- O3-CoNaO₂ (space group #166), at 20 GPa: PBE (remark: doubtful) direction-averaged optical dielectric constant 7.388, n_avg (long-wavelength limit, mean over directions) 2.718
- AlGaAs₂ (space group #156), cell parameters taken from GaAlP₂: PBEsol (remark: doubtful) direction-averaged optical dielectric constant 10.42, n_avg (long-wavelength limit, mean over directions) 3.228
- rock-salt RbH (space group Fm-3m): PBEsol direction-averaged optical dielectric constant 2.956, n_avg (long-wavelength limit, mean over directions) 1.719, double refraction (n_e − n_o) 0.000
- Ti₂N₂O (space group #36): PBE direction-averaged optical dielectric constant 5.993, n_avg (long-wavelength limit, mean over directions) 2.448
- AlGaP₂ (space group #160), -3% biaxial strain parallel to (0001): PBE (remark: doubtful) direction-averaged optical dielectric constant 11.93, n_avg (long-wavelength limit, mean over directions) 3.454
- Janus SnSSe (space group P3m1), at 1.5 GPa: PBE+D3(BJ) (remark: doubtful) direction-averaged optical dielectric constant 11.33
- CdZn5S4Se2 (space group P3m1): PBE (remark: doubtful) direction-averaged optical dielectric constant 6.458, n_avg (long-wavelength limit, mean over directions) 2.541
- PbBr₂ (space group #136): PBEsol direction-averaged optical dielectric constant 4.979, n_avg (long-wavelength limit, mean over directions) 2.231 [experimental value: PbBr2 (Pnma): refractive index 2.53 (white light)]
- SrTiO3 (space group P4mm): PBE+U direction-averaged optical dielectric constant 5.561, n_avg (long-wavelength limit, mean over directions) 2.358, double refraction (n_e − n_o) -0.017 [experimental value: SrTiO3 (Pm-3m): refractive index 2.49 (average index, visible); SrTiO3 (cubic perovskite, Pm-3m): electronic permittivity 5.1 (single crystal, ellipsometry); SrTiO3 (phase not stated): size of the birefringence 0.0024 (single crystal, fully 18O-substituted, approximate low-temperature maximum, under 1.40 kV/cm along [110], rotating analyzer)]
- CaFCl (space group #194), +2% biaxial strain parallel to (112̄0): RPBE direction-averaged optical dielectric constant 2.845, n_avg (long-wavelength limit, mean over directions) 1.687 [experimental value: unstrained CaFCl (phase not stated): refractive index 1.635 (at 589 nm, least principal value)]
- ZrO2 (space group P42/nmc): PBEsol direction-averaged optical dielectric constant 5.588, n_avg (long-wavelength limit, mean over directions) 2.364, double refraction (n_e − n_o) -0.130 [experimental value: electronic permittivity 4.9 (tetragonal, average over directions); ZrO2 (phase not stated): size of the birefringence 0.07; ZrO2 (tetragonal, P42/nmc): refractive index 2.05 (film, visible region, approximate)]
- cubic AlCs₃F₆ (space group #225): LDA direction-averaged optical dielectric constant 2.339, n_avg (long-wavelength limit, mean over directions) 1.530, double refraction (n_e − n_o) 0.000
- 4H-SiC (space group #186), -2% uniaxial deformation along [0001]: PBE direction-averaged optical dielectric constant 7.045 [experimental value: unstrained SiC (4H, P63mc): electronic permittivity 6.78 (along c)]
- wurtzite ZnSe (space group #186): PBE (remark: doubtful) direction-averaged optical dielectric constant 7.208, n_avg (long-wavelength limit, mean over directions) 2.685 [experimental value: ZnSe (F-43m): refractive index 2.4 (mean value); ZnSe (cubic, F-43m): electronic permittivity 5.9]
- ZrPbN₂ (space group #156): PBE+D3(BJ) (remark: doubtful) direction-averaged optical dielectric constant 7.765, n_avg (long-wavelength limit, mean over directions) 2.787
- rock-salt PbTe (space group #225): LDA (remark: doubtful) direction-averaged optical dielectric constant 33.16, n_avg (long-wavelength limit, mean over directions) 5.759 [experimental value: electronic permittivity 34.3 (8e+18 carriers per cm³, 300 K, p-type, infrared reflectivity), refractive index 5.76 (at 8266 nm)]
- AgNaCl₂ (space group #123), +2.4% biaxial strain parallel to (110): PBE direction-averaged optical dielectric constant 3.811, n_avg (long-wavelength limit, mean over directions) 1.952
- 2H-Si, -1.5% biaxial strain parallel to (0001): PBEsol (remark: doubtful) direction-averaged optical dielectric constant 13.44 [experimental value: unstrained Si (Fd-3m): electronic permittivity 11.8 (from refractive index extrapolated to long wavelength)]
- rhombohedral perovskite TiBaO₃: PBEsol direction-averaged optical dielectric constant 6.218, n_avg (long-wavelength limit, mean over directions) 2.494, double refraction (n_e − n_o) -0.062 [experimental value: TiBaO3 (P4mm): electronic permittivity 5.8 (square of refractive index), size of the birefringence 0.097 (single crystal, at 450 nm); TiBaO3 (perovskite): refractive index 2.4 (optical)]
- TiSiC₂ (space group #186), +1.5% uniaxial deformation along [0001]: PBE (remark: doubtful) direction-averaged optical dielectric constant 12.92, n_avg (long-wavelength limit, mean over directions) 3.594
- HgPbSeTe (space group #186), +1.6% biaxial strain parallel to (0001): PBE+D3(BJ) (remark: doubtful) direction-averaged optical dielectric constant 13.34, n_avg (long-wavelength limit, mean over directions) 3.652
- ZrHfO₄ (space group #59), +2% biaxial strain parallel to (001): PBEsol direction-averaged optical dielectric constant 5.394, n_avg (long-wavelength limit, mean over directions) 2.322
- AlN (space group F-43m), on the lattice of GaN: PBEsol direction-averaged optical dielectric constant 4.816, n_avg (long-wavelength limit, mean over directions) 2.195, double refraction (n_e − n_o) 0.000 [experimental value: unstrained AlN (phase not stated): refractive index 2.2 (single crystal, approximate, nearly constant over 400-600 nm); unstrained AlN (zinc blende, F-43m): electronic permittivity 4.2]
- MoWS₂Se₂ (space group #156): LDA direction-averaged optical dielectric constant 13.11, n_avg (long-wavelength limit, mean over directions) 3.621